According to PBEsol, Bi₄O₅Se (space group No. 13) (compare: mixture) has a GGA-PBEsol atomic volume of 17.50 Å³/atom and an E_f (PBEsol) of -1.110 eV per atom. At the PBEsol level, Ag₂BaC₄N₄ (space group No. 139) (compare: mixture) shows a GGA-PBEsol atomic volume of 19.47 Å³/atom and an E_f (PBEsol) of 0.088 eV per atom. At the PBEsol level, CaIn₂Ni₃ (space group No. 191) (compare: mixture) shows a GGA-PBEsol atomic volume of 17.06 Å³/atom and an E_f (PBEsol) of -0.242 eV per atom. At the PBEsol level, CoOSeSr (space group No. 186) (compare: mixture) shows a GGA-PBEsol atomic volume of 18.85 Å³/atom, an E_f (PBEsol) of -1.455 eV per atom and a maximum local magnetic moment (PBEsol) of 1.82 μB. At the PBEsol level, ThSi2-type barium digermanide (space group No. 141) (compare: structure) shows a GGA-PBEsol atomic volume of 27.09 Å³/atom and an E_f (PBEsol) of -0.566 eV per atom. In experiments on BaGe2 (I41/amd), the volume is 27.76 Å³/atom (diffraction). According to PBEsol, LiN₆Na₂O₂Sc (space group No. 12) (compare: mixture) has a GGA-PBEsol atomic volume of 11.42 Å³/atom and an E_f (PBEsol) of -1.066 eV per atom. According to PBEsol, Sr3CaHfO6 (space group R-3c) (compare: mixture) has a GGA-PBEsol atomic volume of 14.87 Å³/atom and an E_f (PBEsol) of -3.093 eV per atom. According to PBEsol, NbNTe (space group P4/nmm) (compare: mixture) has a GGA-PBEsol atomic volume of 18.24 Å³/atom, an E_f (PBEsol) of -0.655 eV per atom and a maximum local magnetic moment (PBEsol) of 0.00 μB.